First-principles data

lead aluminate in Ama2, orthorhombic | DFT-r2SCAN | volume per atom: 14 A^3/atom; vs expt.: volume = 14.14 Å³/atom (diffraction)
Dy2S5Zr in Pnma, orthorhombic | DFT-r2SCAN | volume per atom: 20 A^3/atom
Si: silicon with 2 B and 1 Pt added, and 1 Si removed, in charge state −2, structure f22f92 | Our DFT code (PBEsol) | energy relative to the initial configuration: 0.50 eV
CN|Si3|H with 10×10¹² electrons per cm² | VASP (PBE, rigid bands) | Stark shift of the band gap: 2 meV | gate bias voltage: -2.48 V | capacitance-equivalent oxide thickness: 1.80 nm
Pd2PtSn3 in P63/mcm, hexagonal | DFT-r2SCAN | calculated bandgap energy: 0.0 eV
LuPtY2 in P21/c, monoclinic, H_i | DFT-r2SCAN | binding energy of a single interstitial H atom: 1.01 eV | excess volume of the cell with one added H atom over the pristine cell: 2.2 Å3 | Δμ_tot of the cell upon incorporation of a single H atom: -0.78 μB
Cu2O, doped with 10^18 cm⁻³ N, grown at 700 °C with anion share 1 | Our DFT code (r2SCAN) (remark: in holes, at the solubility limit) | log10 doping limit (cm⁻³): 19.39
CsNi2P2 in I4/mmm, tetragonal | DFT-PBE | enthalpy of formation: -0.5 eV/atom
P2Rb2S6 in Immm, orthorhombic | DD-RSH-CAM with spin-orbit coupling | calculated bandgap energy: 3.8 eV
CuKS in Pnma, orthorhombic | DFT-r2SCAN | volume per atom: 29 A^3/atom
CH2-bridged Si dimer with F on the left atom and Cl on the right | VASP (PBE, half hole) | Si 2p core-level shift of the right atom: 1.06 eV
Ho2PtRu in Fm-3m, cubic | DFT-r2SCAN (remark: 4f moments left out) | net magnetization: 0.0 Bohr magnetons per atom